tetragonal Cu$_3$TiZn$_4$ (P4/mmm, No. 123), silver on the copper site (AgCu) (site 2 of 3), 1 in 12 by r2SCAN => N(E) within ~0.4 eV of E$_F$ 0.477 states/eV per atom
tetragonal SbSiV (P4/nmm, No. 129), neutral vanadium-site vacancy (v$_{\mathrm{V}}$), 24-atom cell by MS0 => N(E) within ~0.4 eV of E$_F$ 0.329 states/eV per atom
monoclinic Cd$_3$Mg$_2$STe$_4$ (Cm, No. 8), gold on the magnesium site (AuMg), 1 in 6 by SOGGA (remark: doubtful: it includes the strain energy of another functional's geometry) => substitution energy 2.6 eV
Ti3NbZn8 (P3m1), Ni substituting for Zn (site 1 of 4), 1 in 24 by r2SCAN => substitution energy 0.0 eV
BeCdHgTe3 (Cm), (010) surface, 4.3 Å film by GLLB-SC => theoretical bandgap 2.9 eV
trigonal C$_3$Ta$_2$TiV$_3$ (P3m1, No. 156), nitrogen on the carbon site (N$_{\mathrm{C}}$) (site 2 of 3), 16.7% N by PBEsol+DMFT => largest long-lived d-shell local moment in the paramagnetic state 0.218 μB, largest instantaneous d-shell magnetic moment 1.863 μB
tetragonal Ag$_8$Pt(001) surface (I4/mmm, No. 139), 4.0 Å film by EAM (force field) => surface energy γ 1.1 J m⁻²
Ti3Nb2 (I4/mmm), neutral H interstitial, 25-atom cell by vdW-DF => N(E) within ~0.4 eV of E$_F$ 1.424 states/eV per atom
rhombohedral F$_6$NiRh(10$\bar{1}$0) surface (R$\bar{3}$, No. 148), 4.3 Å film by HSE12s => theoretical bandgap 0.4 eV
orthorhombic ordered Mg$_{0.2}$Zn$_{0.8}$O(010) surface (Immm, No. 71), 6.4 Å film by LDA (remark: doubtful: the cell isn't fully relaxed) => theoretical bandgap 1.1 eV [experiment: Mg0.2Zn0.8O (wurtzite, P63mc): band gap 3.58 eV (film, 300 K, UV-Vis transmittance and reflectance)]
Ga3Al4BN8 (Cm), neutral B interstitial, 48-atom cell, from the pure elements by PBEsol => formation enthalpy 3.7 eV
rhombohedral Au$_3$InSn$_3$ (R$\bar{3}$, No. 148) by SCAN+rVV10 (remark: doubtful: it includes the strain energy of another functional's geometry) => heat of formation -0.1 eV per atom
Hf2Ta3, (001) film, about 9 Å thick ({433} on the underlying cubic axes) by WC => work function φ 3.5 eV
gamma-N$_3$Nb$_4$, selenium on the nitrogen site (SeN) (site 1 of 2), 1 in 15 by SevenNet-0 (machine-learned potential) => substitution energy 2.7 eV
cubic FeMnPtTi (F$\bar{4}$3m, No. 216) by PET-OMat-S (machine-learned potential) => polycrystalline longitudinal elastic wave velocity v$_l$ 4.583 km s⁻¹, polycrystalline transverse sound velocity 2.169 km s⁻¹, elastic Debye temperature θ$_D$ 301.4 K
CaLaAuSn (F-43m), neutral Au-on-La antisite, 32-atom cell by r2SCAN => mean outward displacement of first-shell atoms from the defect site -0.276 Å, maximum host-atom displacement Δr$_{max}$ 0.339 Å
VMnCoPt (P-1) by r2SCAN (remark: doubtful) => cell parameter a 3.655 Å, lattice constant b 3.788 Å, c-axis length 3.860 Å, density 11.18 g/cc, mean nearest-neighbour distance 2.631 Å, Mn–neighbour distance averaged over the 12 closest atoms 2.665 Å
cubic Ag$_3$Hg (Pm$\bar{3}$m, No. 221) by HSE03 => N(E) within ~0.4 eV of E$_F$ 0.239 states/eV per atom
ZrNbAl4 (F-43m), neutral Nb vacancy, 24-atom cell, from the pure elements by PET-MAD-S 1.6 (machine-learned potential) => formation enthalpy 2.8 eV
tetragonal CoCrV$_2$(110) surface (P4/mmm, No. 123), 8.1 Å film by N12 => work function φ 4.3 eV
Ca4FeO5 (I4/m), (100) surface, 3.7 Å film by MACE-MPA-0 (machine-learned potential) => surface energy γ 0.9 J m⁻²
tetragonal Ba$_2$FeO$_6$Sr (I4/m, No. 87) by r2SCAN (remark: doubtful) => N(E) within ~0.2 eV of E$_F$ 0.448 states/eV per atom, near-E$_F$ spin polarization -99.97 %, maximum site-projected spin moment 2.428 μB
Sc4Ru3Si (P4/mmm) by TM => N(E) within ~0.4 eV of E$_F$ 0.544 states/eV per atom
rhombohedral Br$_6$Cs$_2$HgSn(10$\bar{1}$0) surface (R$\bar{3}$, No. 148), 9.2 Å film by LDA (remark: doubtful: the cells may differ in a second way, such as a distortion that only some of them made, so their differences needn't come from the stated change) => ionization potential 6.2 eV